DFT results

DFT (r2SCAN) predicts that pyrochlore Sc2Si2O7 has a G of 164.7 GPa and an elastic modulus of 410 GPa. In the lab, Sc2Si2O7 (beta (type C), C2/m) shows a Young's modulus of 229 GPa (ceramic, 300 K, nanoindentation).

DFT (r2SCAN) predicts that a (100) slab of Fe7Mn6 (space group #12) has an E_surf of 2.08 J/m².

r2SCAN+U predicts that grattarolaite (Fe3O7P) has an average discharge voltage to a 1.5 V cutoff vs. Li metal of 2.18 V, a lithium storage capacity with a lower cutoff voltage of 1.5 V of 583 mAh/g, a ΔV/V0 after Li uptake to a lower cutoff of 1.5 V of 37 % and a theoretical Fe redox share of the capacity, assuming full reduction of 100 %.

DFT (r2SCAN) gives a (010) slab of SnInCo (space group #62) a WF of 4.34 eV.

r2SCAN+rVV10 gives the (10-11) surface of CaP (space group P-62m) (remark: may be polar) an E_surf of 1.09 J/m².

DFT (r2SCAN) gives CaSr4Cl10 (space group #71) a net magnetic moment μ of 0.00 μ_B/atom.

DFT (r2SCAN) gives a (11-2) slab of CuHf4Si4 (space group #12) a WF of 4.41 eV.

DFT (r2SCAN) predicts that ZrGaNaO4 (space group #26) has an incompressibility of 125 GPa.

DFT (r2SCAN) gives the (010) surface of SnGeO4 (space group Cmmm) an E_surf of 1.32 J/m².

PBEsol+DMFT at 600 K predicts that V8MgO20 (space group #6) has a relative contribution of one type of magnetic ion to the states at the poorer band edge (DMFT) of 17 %.

DFT (r2SCAN) gives a (10-10) slab of Al3Ca3SbSi2O14 (space group #150) an E_surf of 1.19 J/m².

hybrid DFT (HSE06) gives NiK2O2 (space group #139) a calculated minimum direct energy gap of 4.12 eV, a crystal density of 2.78 g/cm3 and a signed distance to the hull of all other phases (positive above) of -66 meV atom⁻¹.